Sc3GaN4 (P-6m2) by DFT-r2SCAN → theoretical smallest valence-to-conduction band gap at the same k-point 1.787 eV
cubic strontium fluoride (Fm3̄m) by PBEsol+SOC → theoretical smallest valence-to-conduction band gap at the same k-point 6.959 eV
K₂RbBiCl₆ (Fm3̄m) by DFT-PBEsol → theoretical smallest valence-to-conduction band gap at the same k-point 3.885 eV
CdMgSSe (P3m1) by PBEsol0 → theoretical smallest valence-to-conduction band gap at the same k-point 2.716 eV
titanium dioxide (anatase), at 4 GPa by DFT-HSE06 → theoretical smallest valence-to-conduction band gap at the same k-point 3.954 eV [expt.: TiO2 (anatase, I41/amd) at ambient pressure: smallest direct gap 3.98 eV (experiment quoted from earlier work)]
h-BN (P63/mmc), +2% uniaxial strain along [11-20], other dimensions held by GFN1-xTB (tight binding) → theoretical smallest valence-to-conduction band gap at the same k-point 3.271 eV [expt.: BN (hexagonal (layered), P63/mmc): smallest direct gap 6.42 eV (film, 300 K, photocurrent excitation spectroscopy)]
La₂GeSiO₇ (Cm), on the lattice of In2GeSiO7 by DFT-HSE06 → theoretical smallest valence-to-conduction band gap at the same k-point 6.245 eV
zincblende aluminum phosphide, +0.75% uniaxial strain along [001] by BLYP+D3(BJ) → theoretical smallest valence-to-conduction band gap at the same k-point 3.678 eV [expt.: unstrained AlP (F-43m): smallest direct gap 3.62 eV (experimental value from Madelung's handbook)]
titanium orthosilicate (TiSiO₄) (Cmmm), -1.5% biaxial strain in the (010) plane by HSE03 → theoretical smallest valence-to-conduction band gap at the same k-point 2.399 eV
WMoS4 (P-6m2), at 1.5 GPa by PBEsol0 → theoretical smallest valence-to-conduction band gap at the same k-point 2.916 eV [expt.: WMoS4 (alloy, P63/mmc) at ambient pressure: smallest direct gap 1.92 eV (80 K, reflectance)]
MgSiAs2O8 (Amm2), +2% uniaxial strain along [010] by GW (G0W0 from PBE) → theoretical smallest valence-to-conduction band gap at the same k-point 4.705 eV
MoWO₆ (P4mm) by DFT-PBEsol → theoretical smallest valence-to-conduction band gap at the same k-point 0.155 eV
W2MoO9 (Cmmm), +3% biaxial strain in the (010) plane by DFT-PBEsol → theoretical smallest valence-to-conduction band gap at the same k-point 0.853 eV
α-germanium selenide by GW (G0W0 from PBE) → theoretical smallest valence-to-conduction band gap at the same k-point 1.171 eV [expt.: smallest direct gap 1.21 eV (orthorhombic layered, 300 K, photoreflectance)]
boron phosphide (BP) (F4̄3m), on the lattice of BAs by GW (G0W0 from PBE) → theoretical smallest valence-to-conduction band gap at the same k-point 4.098 eV [expt.: BP (F-43m): smallest direct gap 4.25 eV (film, photo- and electroreflectance)]
WSeTe (P6₃mc) by DFT-HSE06 → theoretical smallest valence-to-conduction band gap at the same k-point 1.641 eV
WMoTe₄ (P6̄m2), at 4 GPa by HSE06@PBE → theoretical smallest valence-to-conduction band gap at the same k-point 1.358 eV
tetragonal BiOCl (P4/nmm), +1.5% uniaxial strain along [110] by HSE06@PBE → theoretical smallest valence-to-conduction band gap at the same k-point 3.966 eV [expt.: unstrained BiOCl (P4/nmm): smallest direct gap 3.5 eV (298 K, optical absorption)]
Ag₄TeO₅ (P1̄) by mBJ → theoretical smallest valence-to-conduction band gap at the same k-point 0.808 eV
Be₄I₅Br₃ (P1) by HSE06@PBE → theoretical smallest valence-to-conduction band gap at the same k-point 5.407 eV
Cs₂PbO₃ (Cmc2₁), +2% uniaxial strain along [001] by HSE03 → theoretical smallest valence-to-conduction band gap at the same k-point 2.459 eV
Pb₃ZrTi₂O₉ (P4mm), -1% biaxial strain in the (001) plane by DFT-HSE06 → theoretical smallest valence-to-conduction band gap at the same k-point 3.550 eV
PbAs₂S₂Te₂ (R3̄m) by rVV10 → theoretical smallest valence-to-conduction band gap at the same k-point 0.361 eV
high-pressure hexagonal lithium carbonate by DFT-PBEsol → theoretical smallest valence-to-conduction band gap at the same k-point 4.166 eV [expt.: Li2CO3 (C2/c): optical gap 7.5 eV (roughly, between 7.1 and 7.6 eV by the onset's assumed shape, at 295 K, by reflection electron energy loss spectroscopy)]